Co₂FeAl [Cmmm, orthorhombic] by DFT-PBE (remark: doubtful: it includes the strain energy of another functional's geometry) → E_rel (reference: Cmmm ordering, 50% unlike pairs) -4.705 meV/atom
orthorhombic RuB₂, ε_[001] = -1%, uniaxial by DFT-r2SCAN → longest Ru bond length in the first coordination shell 2.252 angstrom, ⟨ε⊥⟩ 0.212 %
Ga₂Al₂AsSb₃ [R3m, rhombohedral], ε_[0001] = -0.75%, uniaxial by DFT-r2SCAN → direction-averaged hole mass mh (harmonic mean) 0.138 m_0
WO₂ [Fm3̄m, cubic], at 6 GPa by WC → V/N 9.6 Å³ per atom [observed: WO2 (P21/c) at ambient pressure: volume 11.09 Å³/atom (diffraction)]
MoSeTe [R3m] by r²SCAN+rVV10 → V/N 23.1 Å³ per atom
Ta₂Ru₂NiCo₃ [C2/m, monoclinic] by DFT-PBEsol → V/N 12.6 Å³ per atom
CaCu5-type LaNi5 [P6/mmm], +1% biaxial strain in the (0001) plane, other dimensions held by DFT-PBEsol → calculated electronic band gap 0.00 eV [observed: unstrained LaNi5 (Haucke compound, P6/mmm): band gap 0 eV (a metal, no gap)]
YScTa₂O₈ [P2, monoclinic] by SevenNet-l3i5 (machine-learned potential) → Hill-averaged shear modulus GH 54.51 GPa, VRH-averaged elastic modulus E 145.2 GPa, Poisson's ratio νH in the Hill approximation 0.332, longitudinal sound speed in the polycrystalline material 5.619 km/s, transverse elastic wave velocity in the polycrystal 2.820 km/s, elastic Debye temperature θD 404.7 K
Bi2Te3, sheet by PBE+D3(BJ) → VBM depth below vacuum 5.37 eV
Pb₂RuSnO₆ [I4/m, tetragonal] by DFT-PBE → magnetic moment 0.20 μ_B/atom
ScGa₂In₃N₆ [Cm, monoclinic] by PET-MAD-S 1.6 (machine-learned potential) → bulk modulus K 151 GPa
C15 ScAl2 [Fd-3m], +3% biaxial strain in the (001) plane by DFT-r2SCAN → V/N 18.9 Å³ per atom